DFT results

Formula; Symmetry; System; Theory; Remark; Highest zone-center phonon frequency [cm⁻¹]; expt.
beta′-MgAg; -; biaxially strained by -1.5% in the (001) plane; PET-OMAD-S (machine-learned potential); without LO-TO splitting; 216; -
cubic ordered Cd0.25Hg0.75Se; P-43m; biaxially strained by -1% in the (001) plane; DFT (LDA); without LO-TO splitting; 190; -
orthorhombic SbB3N4; Imm2; -; GFN1-xTB (tight binding); without LO-TO splitting; 1600; -
zinc-blende HgSe; F-43m; +1.5% biaxial strain in the (001) plane; DFT-PBEsol; without LO-TO splitting; 125; unstrained HgSe (F-43m): highest zone-centre phonon = 133 cm⁻¹ (90 K, Raman scattering)
tetragonal ordered SnS0.5Se0.5; P4/mmm; under uniaxial strain of -1.6% in the [100] direction; DFT-r2SCAN; without LO-TO splitting; 94; -
C; -; isolated sheet; CHGNet 0.3.0 (machine-learned potential); without LO-TO splitting; 1229; -
orthorhombic Al3AsSb2; Imm2; +2.4% biaxial (001) strain at constant perpendicular cell length; PET-OMat-S (machine-learned potential); without LO-TO splitting; 312; -
trigonal MnFe2; P-3m1; biaxially strained by -3% in the (0001) plane; PET-OMat-S (machine-learned potential); without LO-TO splitting; 267; -